Calculated properties

Cd2ZnTe3 (I-4m2) was studied in r²SCAN, where its volume per atom equals 32.6 Å³ per atom.
Within PBE+D3(BJ), W3MoSe6Te2 (P3m1) is found to have a volume per atom of 20.9 Å³ per atom.
As measured, BaSe (Fm-3m) at ambient pressure has a volume of 35.94 Å³/atom (diffraction). Within PW91, NaCl-type BaSe (at 2 GPa) is found to have a volume per atom of 35.2 Å³ per atom.
When TiO2 (P42/mnm) is measured, the volume is 10.41 Å³/atom (diffraction). bronze-phase TiO2 was studied in GGA-PBEsol, where its volume per atom equals 11.9 Å³ per atom.
Within MACE-MPA-0 (machine-learned potential), GaAlO3 (R-3) (-3% uniaxial strain along [11-20]) is found to have a volume per atom of 9.2 Å³ per atom.
Within GGA-PBE, ordered GeS0.5Se0.25Te0.25 (I-4m2) (at 4 GPa) is found to have a volume per atom of 21.3 Å³ per atom.
WMoTe4 (Pmma) was studied in rVV10, where its volume per atom equals 26.6 Å³ per atom.
CoAu3Cu2Sn6 (P-3m1) was studied in r²SCAN, where its volume per atom equals 20.3 Å³ per atom.
PdMn3O7 (P21/m) was studied in PBE+U, where its volume per atom equals 11.1 Å³ per atom.
GaAlAsSb (R3m) was studied in PET-MAD-S 1.6+D3(BJ) (machine-learned potential), where its volume per atom equals 25.4 Å³ per atom.
Within GGA-PBE, Mg3Ni20P6 (Fm-3m) is found to have a volume per atom of 11.7 Å³ per atom.
Within GFN1-xTB (tight binding), InGa5As6 (Pmm2) is found to have a volume per atom of 24.2 Å³ per atom.
Measurements on unstrained C (Fd-3m) find a volume of 5.67 Å³/atom (diffraction). Within vdW-DF2, C (R-3m) (+1% uniaxial strain along [1-100]) is found to have a volume per atom of 9.3 Å³ per atom.
Within PET-OMat-S (machine-learned potential), Mn3WP2As2 (Pm) is found to have a volume per atom of 14.0 Å³ per atom.
Within GGA-PBEsol, SiGe7 (P3m1) is found to have a volume per atom of 22.3 Å³ per atom.
Measurements on CuInSe2 (I-42d) find a volume of 24.29 Å³/atom (diffraction). CuInSe2 (I41/amd) was studied in r²SCAN, where its volume per atom equals 20.5 Å³ per atom.